Calculated properties

We ran r²SCAN0 on Cd5PbSSe5 [R3] and found that its computed band gap is 2.04 eV.
Measurements on SnS2 (P-3m1) find a band gap of 2.14 eV (300 K, optical absorption). We ran HSE06 on SnS2 [I-42d] and found that its computed band gap is 2.97 eV.
We ran HSE12 on BaMg4Pb2Si [P4/mmm] and found that its computed band gap is 0.00 eV.
As measured, unstrained AgInO2 (3-layer polytype, R-3m) has a band gap of 2.05 eV (powder, diffuse reflectance). We ran HSE06 on delafossite silver indium oxide (+2.4% axial strain in the [1-100] direction) and found that its computed band gap is 1.59 eV.
Experiment gives unstrained C (diamond, Fd-3m) a band gap of 5.5 eV (bulk). We ran r2SCAN on cubic diamond (carbon) ((110) biaxial strain, ε = +1.2%) and found that its computed band gap is 4.18 eV.
When AgGa5Te8 [P-42m] is calculated with ωB97X, the computed band gap is 5.10 eV.
We ran HSE06 on In3Se2SF3 [R32] and found that its computed band gap is 1.66 eV.
When InGa3P4 [R3m] is calculated with rSCAN, the computed band gap is 1.42 eV.
We ran r²SCANh on PdNiF6 [R-3] (+2.25% shear strain between [0001] and [11-20]) and found that its computed band gap is 2.92 eV.
When HgMg3SeTe3 [Amm2] is calculated with HSE06, the computed band gap is 1.81 eV.
We ran r²SCAN+D3(BJ) on Be4SO3 [Amm2] ((001) biaxial strain, ε = -1%) and found that its computed band gap is 3.50 eV.
We ran LDA on TaRhAl [Imma] and found that its computed band gap is 0.00 eV.
When CaAg2Ga [R-3m] is calculated with PBEsol, the computed band gap is 0.00 eV.
We ran CAM-B3LYP on K4Li4TeSe3 [Pm] and found that its computed band gap is 6.09 eV.
We ran HSE06 on VWP2 [P-3m1] and found that its computed band gap is 0.00 eV.
When BaSrCa2O2S2 [P3m1] is calculated with MVS, the computed band gap is 4.01 eV.
When half-Heusler TiPtGe [F-43m] (-1% uniaxial strain along [001]) is calculated with r2SCAN, the computed band gap is 1.06 eV.
We ran HSE12 on MgCu [P4/mmm] and found that its computed band gap is 0.00 eV.
When ruthenium tetroxide [I-42m] is calculated with rVV10, the computed band gap is 2.10 eV.
When Mg2TiSnO6 [R3] is calculated with HSE06, the computed band gap is 4.91 eV.
We ran HSEsol on TaWMo2Si8 [Pmmm] and found that its computed band gap is 0.00 eV.
When Fr2KYCl6 [Fm-3m] is calculated with RS-DDH, the computed band gap is 8.05 eV.
We ran LDA on HfRuIrAl [F-43m] (+2% uniaxial deformation along [111], cell otherwise fixed) and found that its computed band gap is 0.00 eV.
When Ti3C2N [I4/mmm] (in the Zr3C2N lattice) is calculated with SCAN, the computed band gap is 0.00 eV.